PET-MAD-S 1.6 (machine-learned potential) gives cubic calcium titanate a longitudinal speed of sound in a polycrystal of 9.277 km/s, a transverse speed of sound in a polycrystal of 5.365 km/s and an elastic Debye temperature of 787.4 K. Measurements on CaTiO3 (Pnma) find a Debye temperature of 750 K. Measurements on CaTiO3 (perovskite, Pnma) find a longitudinal speed of sound of 8.84 km/s (isotropic aggregate value) and a transverse speed of sound of 5.07 km/s (isotropic aggregate).
PET-OMat-S (machine-learned potential) predicts that Co (Fd-3m) has a longitudinal speed of sound in a polycrystal of 5.674 km/s, a transverse speed of sound in a polycrystal of 3.006 km/s and an elastic Debye temperature of 444.4 K. Experimentally, Co (P63/mmc) has a longitudinal speed of sound of 5.88 km/s (293 K) and a transverse speed of sound of 3.1 km/s (293 K). Experimentally, Co (phase not stated) has a Debye temperature of 385 K (high-temperature value, from lattice heat capacity, experimental phonon density of states).
GGA-PBE predicts that rock-salt indium nitride (Fm3̄m) has a longitudinal speed of sound in a polycrystal of 5.910 km/s, a transverse speed of sound in a polycrystal of 3.408 km/s and an elastic Debye temperature of 478.6 K. In the lab, InN (P63mc) shows a Debye temperature of 660 K (calorimetric, fit over narrow temperature range, heat capacity Debye fit).
EAM (force field) predicts that L12 PtCu₃ (on the lattice of PtNi3) has a longitudinal speed of sound in a polycrystal of 4.537 km/s, a transverse speed of sound in a polycrystal of 2.152 km/s and an elastic Debye temperature of 319.8 K.
LDA gives rock-salt SnSe (Fm-3m) a longitudinal speed of sound in a polycrystal of 4.069 km/s, a transverse speed of sound in a polycrystal of 2.272 km/s and an elastic Debye temperature of 252.7 K. Experiment gives SnSe (Pnma) a transverse speed of sound of 1250 m/s (ultrasonic pulse echo) and a Debye temperature of 142 K (single crystal, 300 K, from elastic constants, from sound velocities along b, ultrasonic pulse-echo). Experiment gives SnSe (α, Pnma) a longitudinal speed of sound of 2717 m/s.
LDA predicts that cubic perovskite SrNbO₃ (Pm3̄m) has a longitudinal speed of sound in a polycrystal of 7.474 km/s, a transverse speed of sound in a polycrystal of 4.022 km/s and an elastic Debye temperature of 572.2 K.
GGA-PBE predicts that Pd₃Sn (Pm3̄m) (on the lattice of Ti3Sn) has a longitudinal speed of sound in a polycrystal of 3.670 km/s, a transverse speed of sound in a polycrystal of 1.922 km/s and an elastic Debye temperature of 243.4 K.
CHGNet 0.3.0 (machine-learned potential) gives L12 Pt₃In a longitudinal speed of sound in a polycrystal of 3.468 km/s, a transverse speed of sound in a polycrystal of 1.058 km/s and an elastic Debye temperature of 140.7 K. Measurements on Pt3In (Pm-3m) find a Debye temperature of 272 K (Cu3Au type, calorimetric, extrapolated to 0 K).
SevenNet-l3i5 (machine-learned potential) gives inverse perovskite Ba3PbO (Pm-3m) a longitudinal speed of sound in a polycrystal of 3.095 km/s, a transverse speed of sound in a polycrystal of 1.599 km/s and an elastic Debye temperature of 164.1 K.
MACE-MPA-0 (machine-learned potential) gives TiN (Fm-3m) (on the lattice of VN) a longitudinal speed of sound in a polycrystal of 11.84 km/s, a transverse speed of sound in a polycrystal of 6.530 km/s and an elastic Debye temperature of 1065 K. Experimentally, unstrained TiN (Fm-3m) has a longitudinal speed of sound of 9.4 km/s (Brillouin scattering), a transverse speed of sound of 5.72 km/s (Brillouin scattering) and a Debye temperature of 650 K.
PET-OMat-S (machine-learned potential) predicts that K2ReI6 (Fm-3m) (remark: not the ground state) has a longitudinal speed of sound in a polycrystal of 1.837 km/s, a transverse speed of sound in a polycrystal of 0.861 km/s and an elastic Debye temperature of 82.71 K.
SevenNet-0 (machine-learned potential) predicts that YLi₃ (Fm3̄m) has a longitudinal speed of sound in a polycrystal of 4.259 km/s, a transverse speed of sound in a polycrystal of 2.157 km/s and an elastic Debye temperature of 250.7 K.
PET-OMat-S (machine-learned potential) predicts that B2 FeCo (Pm-3m) has a longitudinal speed of sound in a polycrystal of 5.843 km/s, a transverse speed of sound in a polycrystal of 3.078 km/s and an elastic Debye temperature of 454.3 K.
PET-OMat-S (machine-learned potential) gives zinc-blende titanium carbide (F4̄3m) a longitudinal speed of sound in a polycrystal of 7.778 km/s, a transverse speed of sound in a polycrystal of 3.674 km/s and an elastic Debye temperature of 519.8 K. Experimentally, TiC (Fm-3m) has a longitudinal speed of sound of 10.03 km/s (298 K), a transverse speed of sound of 6.1 km/s (ceramic, 96% dense, pulse-echo ultrasonic) and a Debye temperature of 935 K (300 K).
GGA-PBEsol predicts that antifluorite magnesium stannide (Fm3̄m) (on the lattice of Mg2Pb) has a longitudinal speed of sound in a polycrystal of 4.527 km/s, a transverse speed of sound in a polycrystal of 2.725 km/s and an elastic Debye temperature of 300.7 K. In experiments on unstrained Mg2Sn (Fm-3m), the Debye temperature is 240 K (300 K).
MACE-MPA-0 (machine-learned potential) predicts that W (Im-3m) has a longitudinal speed of sound in a polycrystal of 5.462 km/s, a transverse speed of sound in a polycrystal of 2.812 km/s and an elastic Debye temperature of 372.0 K. In the lab, it shows a longitudinal speed of sound of 5.22 km/s (polycrystal, 295 K), a transverse speed of sound of 2.887 km/s (293 K, annealed) and a Debye temperature of 315 K (calorimetric, fit at T near theta/2).
SevenNet-l3i5 (machine-learned potential) gives NbZn₂ (Fd3̄m) a longitudinal speed of sound in a polycrystal of 5.214 km/s, a transverse speed of sound in a polycrystal of 2.625 km/s and an elastic Debye temperature of 354.3 K.
PET-OMAD-S (machine-learned potential) gives potassium hexachlorotungstate(IV) (Fm3̄m) a longitudinal speed of sound in a polycrystal of 2.834 km/s, a transverse speed of sound in a polycrystal of 1.578 km/s and an elastic Debye temperature of 178.5 K.
GGA-PBEsol predicts that YZn (R3̄m) has a longitudinal speed of sound in a polycrystal of 4.032 km/s, a transverse speed of sound in a polycrystal of 2.123 km/s and an elastic Debye temperature of 244.6 K. Measurements on YZn (Pm-3m) find a Debye temperature of 306.8 K (single crystal, from elastic constants, single-crystal elastic constants).
SevenNet-0 (machine-learned potential) predicts that ScN (Fm-3m) (on the lattice of TiN) has a longitudinal speed of sound in a polycrystal of 11.09 km/s, a transverse speed of sound in a polycrystal of 5.158 km/s and an elastic Debye temperature of 813.2 K. Experiment gives unstrained ScN (Fm-3m) a Debye temperature of 721 K.
GGA-PBE predicts that 2H-SiGe has a longitudinal speed of sound in a polycrystal of 6.255 km/s, a transverse speed of sound in a polycrystal of 3.813 km/s and an elastic Debye temperature of 447.0 K.
r²SCAN gives rock-salt SnTe (Fm-3m) a longitudinal speed of sound in a polycrystal of 3.655 km/s, a transverse speed of sound in a polycrystal of 2.161 km/s and an elastic Debye temperature of 224.0 K. As measured, it has a longitudinal speed of sound of 3.23 km/s (298 K), a transverse speed of sound of 1750 m/s, or 1.75 km/s (ultrasonic pulse echo) and a Debye temperature of 140 K (cubic).
GFN1-xTB (tight binding) predicts that ST12 germanium has a longitudinal speed of sound in a polycrystal of 4.521 km/s, a transverse speed of sound in a polycrystal of 2.667 km/s and an elastic Debye temperature of 312.2 K. Measurements on Ge (Fd-3m) find a longitudinal speed of sound of 5400 m/s, or 5.4 km/s (low frequency), a transverse speed of sound of 3.26 km/s and a Debye temperature of 374 K (pure).
LDA gives rock-salt lead selenide (Fm3̄m) a longitudinal speed of sound in a polycrystal of 3.427 km/s, a transverse speed of sound in a polycrystal of 1.928 km/s and an elastic Debye temperature of 211.8 K. When it is measured, the longitudinal speed of sound is 3200 m/s (300 K, ultrasonic pulse-echo), the transverse speed of sound is 1760 m/s, or 1.76 km/s (NaCl type) and the Debye temperature is 141 K (rock-salt).